Computed values

formula	symmetry	functional	remark	volume [Å3/atom]	lab value
B19 TiPt	#51	revPBE	-	15.9	TiPt (Pm-3m): volume 16.26 Å³/atom (diffraction)
AuGa2	Fm-3m	rVV10	-	20.9	volume 18.57 Å³/atom (diffraction)
orthorhombic BaZnOS	#63	r²SCAN+D3	-	19.2	volume 19.47 Å³/atom (240 K, diffraction)
half-Heusler MnPtSn	F-43m	rev-vdW-DF2	-	19.6	volume 20.47 Å³/atom (diffraction)
cubic Ba6Ge25	#213	revPBE+D3	-	24.6	-
stannite Cu2CdSnSe4	-	MS2	-	24.4	volume 24.26 Å³/atom (diffraction)
cubic HoIr	#221	AM05	-	18.9	volume 19.36 Å³/atom (diffraction)
tetragonal Cr5B3	#140	BLYP	-	9.5	volume 9.18 Å³/atom (diffraction)
monoclinic K3Nb2AsSe11	#9	optB86b-vdW	-	27.4	volume 27.76 Å³/atom (diffraction)
Cs2Sb	Pnma	vdW-DF2	-	53.8	volume 46.27 Å³/atom (diffraction)
ferruccite (NaBF4)	-	revPBE+D3	-	12.7	volume 12.11 Å³/atom (diffraction)
tetragonal CuN3	#88	HSE06+D3	-	13.2	-
orthorhombic BaLa2In2Se7	#55	SCAN	-	28.0	-
chalcopyrite CuFeS2	-	MS2	-	17.9	volume 18.22 Å³/atom (diffraction)
hexagonal NbAu2	#191	r2SCAN	-	17.2	volume 16.89 Å³/atom (diffraction)
body-centered cubic Ag3PO4	-	revPBE+D3	-	13.8	volume 13.68 Å³/atom (diffraction)
trigonal Li2ZrF6	#162	PBE	-	11.6	volume 11.09 Å³/atom (diffraction)
tetragonal Sr2ZnSn2OS6	#113	r²SCANh	-	24.9	-
MgCu2-type TmPt2	-	vdW-DF-cx	-	18.0	volume 17.97 Å³/atom (diffraction)
Hf3Ge2	P4/mbm	LAK	-	19.3	-
monoclinic Na2ZnGe2S6	#9	PBE+D3	-	22.5	volume 22.68 Å³/atom (293 K, diffraction)
Pb2(VO)3(SeO3)5	Pnma	revPBE+D3	D3 may have made this false	14.8	volume 14.74 Å³/atom (293 K, diffraction)
MgCu2	Fd-3m	vdW-DF3-opt2	-	14.3	volume 14.42 Å³/atom (diffraction)
α-Ca	-	B3LYP	-	43.4	volume 43.34 Å³/atom (diffraction)